First-principles data

DFT (PBEsol) gives CuNiSn2 (No. 164) a D(E) averaged from about 0.2 eV below to about 0.2 eV above E_F of 0.399 states/eV per atom and a mean carrier speed at the Fermi energy of 8.434 10⁵ m/s.

r2SCAN meta-GGA predicts that ZrTiN2 (P4/mmm) (+1% uniaxial strain along [001]) has a D(E) averaged from about 0.2 eV below to about 0.2 eV above E_F of 0.418 states/eV per atom.

PBEsol+SOC predicts that PW (No. 187) has a D(E) averaged from about 0.2 eV below to about 0.2 eV above E_F of 0.379 states/eV per atom and a mean carrier speed at the Fermi energy of 6.787 10⁵ m/s.

WC predicts that rock-salt GeC (Fm-3m) (-3% biaxial strain in the (001) plane) has a D(E) averaged from about 0.2 eV below to about 0.2 eV above E_F of 0.394 states/eV per atom and a mean carrier speed at the Fermi energy of 6.806 10⁵ m/s.

PBE+rVV10L predicts that CdCuO4Pb2 (No. 25) (at 6 GPa) has a D(E) averaged from about 0.2 eV below to about 0.2 eV above E_F of 0.396 states/eV per atom and a maximum local spin moment of 0.000 Bohr magnetons.

DFT (PBE) predicts that RuCo (R-3m) (on the lattice of RuIr) has a D(E) averaged from about 0.2 eV below to about 0.2 eV above E_F of 1.736 states/eV per atom, a mean carrier speed at the Fermi energy of 3.319 10⁵ m/s, a spin polarization near E_F of -20.19 % and a maximum local spin moment of 1.714 Bohr magnetons.

DFT-LDA gives TiNbO4 (Cmmm) a D(E) averaged from about 0.2 eV below to about 0.2 eV above E_F of 0.594 states/eV per atom.

WC gives NiAs-type MoN (+0.75% biaxial strain in the (0001) plane) a D(E) averaged from about 0.2 eV below to about 0.2 eV above E_F of 0.459 states/eV per atom and a mean carrier speed at the Fermi energy of 6.991 10⁵ m/s.

optB88-vdW predicts that VMoN2 (P-6m2) has a D(E) averaged from about 0.2 eV below to about 0.2 eV above E_F of 0.501 states/eV per atom and a mean carrier speed at the Fermi energy of 3.987 10⁵ m/s.

RPBE predicts that BiSbTi6 (No. 187) has a D(E) averaged from about 0.2 eV below to about 0.2 eV above E_F of 1.570 states/eV per atom.

DFT-LDA gives WTaSe2Te2 (P3m1) (at 2 GPa) a D(E) averaged from about 0.2 eV below to about 0.2 eV above E_F of 0.554 states/eV per atom.

r2SCAN meta-GGA gives BrSi2Y3 (No. 164) a D(E) averaged from about 0.2 eV below to about 0.2 eV above E_F of 0.256 states/eV per atom.

LAK predicts that ordered Hf0.5Ti0.5N (No. 123) (+1.2% shear strain between [100] and [001]) has a D(E) averaged from about 0.2 eV below to about 0.2 eV above E_F of 0.409 states/eV per atom, a mean carrier speed at the Fermi energy of 7.401 10⁵ m/s, a strain-induced change in total energy of 0.698 meV/atom and a τ_shear of 1.756 GPa.

Experiment gives TaC (Fm-3m) a shear modulus of 221 GPa, a Young's modulus of 538 GPa (preferred value), a C11 of 550 GPa (B1, single crystal, neutron data) and a C12 of 150 GPa (B1, single crystal, neutron data). AM05 predicts that rock-salt TaC (Fm-3m) has a D(E) averaged from about 0.2 eV below to about 0.2 eV above E_F of 0.306 states/eV per atom, a mean carrier speed at the Fermi energy of 9.859 10⁵ m/s, a G_H of 230.0 GPa, a Young's modulus (Voigt–Reuss–Hill average) of 565.9 GPa, an elastic constant C11 of 784.5 GPa and an elastic constant C12 of 132.1 GPa.

Experiment gives unstrained FeNi (alloy, Fm-3m) an ordered moment of 2.6 μB (for Fe, neutron diffuse scattering). vdW-DF predicts that FeNi (No. 129) (+1% biaxial strain in the (110) plane) has a D(E) averaged from about 0.2 eV below to about 0.2 eV above E_F of 0.879 states/eV per atom, a mean carrier speed at the Fermi energy of 3.113 10⁵ m/s, a spin polarization near E_F of -50.34 % and a maximum local spin moment of 2.584 Bohr magnetons.

rSCAN predicts that AlCNbTi (No. 187) (+1.6% biaxial strain in the (0001) plane) has a D(E) averaged from about 0.2 eV below to about 0.2 eV above E_F of 0.342 states/eV per atom.

PBE+D3(BJ) gives face-centered tetragonal In (+3.6% biaxial strain in the (001) plane) a D(E) averaged from about 0.2 eV below to about 0.2 eV above E_F of 0.484 states/eV per atom, a mean carrier speed at the Fermi energy of 14.31 10⁵ m/s and a ⟨σ_∥⟩ (tension positive) of 0.645 GPa.

r2SCAN meta-GGA gives ordered Si1.5Sn0.5C (No. 156) (+2.4% biaxial strain in the (0001) plane) a D(E) averaged from about 0.2 eV below to about 0.2 eV above E_F of 0.035 states/eV per atom, a strain-induced change in total energy of 13.92 meV/atom and a ⟨σ_∥⟩ (tension positive) of 5.704 GPa.

DFT-LDA predicts that Zr2VRu3Si3 (Amm2) has a D(E) averaged from about 0.2 eV below to about 0.2 eV above E_F of 0.704 states/eV per atom, a spin polarization near E_F of 4.36 % and a maximum local spin moment of 0.435 Bohr magnetons.

RPBE gives NbNi2Sc (No. 6) a D(E) averaged from about 0.2 eV below to about 0.2 eV above E_F of 0.771 states/eV per atom and a mean carrier speed at the Fermi energy of 1.956 10⁵ m/s.

DFT-LDA predicts that AgCu2Ti (No. 216) has a D(E) averaged from about 0.2 eV below to about 0.2 eV above E_F of 0.770 states/eV per atom and a mean carrier speed at the Fermi energy of 3.261 10⁵ m/s.

r2SCAN meta-GGA predicts that AuCs2I6Tl (No. 123) has a D(E) averaged from about 0.2 eV below to about 0.2 eV above E_F of 0.302 states/eV per atom.

PW91 gives CoGe2Pd (No. 31) a D(E) averaged from about 0.2 eV below to about 0.2 eV above E_F of 0.413 states/eV per atom.

DFT-LDA gives CN2Ta2W (No. 6) (+2.4% biaxial strain in the (010) plane, other dimensions held) a D(E) averaged from about 0.2 eV below to about 0.2 eV above E_F of 0.156 states/eV per atom.

DFT-LDA predicts that a 2D sheet of ReSe6Te2W3 has a D(E) averaged from about 0.2 eV below to about 0.2 eV above E_F of 0.199 states/eV per atom.

DFT-LDA gives PbZnBiBr (P-6m2) a D(E) averaged from about 0.2 eV below to about 0.2 eV above E_F of 0.289 states/eV per atom.

r2SCAN meta-GGA gives C2N2NbV3 (No. 25) a D(E) averaged from about 0.2 eV below to about 0.2 eV above E_F of 0.699 states/eV per atom.

r2SCAN meta-GGA gives rutile O2Ta a D(E) averaged from about 0.2 eV below to about 0.2 eV above E_F of 0.353 states/eV per atom.

DFT (PBE) gives GePbSn2 (No. 115) a D(E) averaged from about 0.2 eV below to about 0.2 eV above E_F of 0.168 states/eV per atom.

PBE+D3 gives GaSbSe2Te (No. 8) (+2% biaxial strain in the (100) plane) (remark: doubtful) a D(E) averaged from about 0.2 eV below to about 0.2 eV above E_F of 0.157 states/eV per atom.

r2SCAN+rVV10 predicts that CN2SiTi2 (No. 156) has a D(E) averaged from about 0.2 eV below to about 0.2 eV above E_F of 0.204 states/eV per atom.

SCAN gives rutile CrO2 (No. 136) a D(E) averaged from about 0.2 eV below to about 0.2 eV above E_F of 0.160 states/eV per atom, a spin polarization near E_F of 100 % and a maximum local spin moment of 2.227 Bohr magnetons.